Computed values

Crystal	Space group	Case	Functional	Remark	Magnetic moment [μB per atom]	experiment
intermetallic Ca₄Mn₃Zn	Pmm2	-	DFT-PBEsol	-	1.3	-
FeSi	P21/c	-0.8% uniaxial strain along [100]	DFT-PBEsol	-	0.4	unstrained FeSi (phase not stated): saturation moment per atom = 0.1 μB (5 K, disordered alloy, per Fe atom, magnetisation measurements)
NdSBr	P4/nmm	-	LDA (VWN)	-	1.0	-
intermetallic Ru₂Co₃PtAl₆	P4/mmm	-	MN15-L	-	0.1	-
Zr₂CoPtCu₂In₂	P4̄m2	-	DFT (LDA)	-	0.0	-
FeCN₂ (iron cyanamide)	P6̄m2	-	DFT-r2SCAN	-	0.0	-
CoSnO₃ (cobalt metastannate)	R3̄	uniaxially strained by -3% along [0001]	DFT-HSE06	-	0.6	-
Ca2AlCrF10	P-1	at 6 GPa	AM05	-	0.2	-
titanium vanadium oxide TiVO₄	Pmn2₁	-	DFT-PBEsol	-	0.2	-
intermetallic Fe₃Ni₇	C2/m	+3% equibiaxial strain in (001)	DFT-PBEsol	-	1.3	unstrained Fe0.3Ni0.7 (alloy, Fm-3m): saturation moment per atom = 1.26 μB (magnetisation)
L12 Fe₃Pt	-	UUD spin structure	WC	-	0.9	Fe3Pt (Cu3Au type, Pm-3m): saturation moment per atom = 2.24 μB (0 K, ordered state)
Cr3Fe	Cmcm	-1.6% biaxial strain in the (001) plane	MVS	doubtful	0.4	-
intermetallic RuFeCoGa	F4̄3m	-	DFT (LDA)	-	1.1	-
barium yttrium iron oxide Ba₂YFe₃O₈	P4/mmm	-2.25% equibiaxial strain in (100)	DFT-r2SCAN	-	1.0	-
Fe6ZnSi	P-6m2	-	MS2	-	1.6	-
HoFe3B2	P6/mmm	-	DFT-r2SCAN	doubtful: a reported test of magnetic order or of stability may not show what is said of it	1.4	-